Computed values

1. NdGaO3 in Pm-3m: DFT-PBEsol volume 11.2 Å³/atom; vs experiment: NdGaO3 (Pnma): volume = 11.44 Å³/atom (diffraction)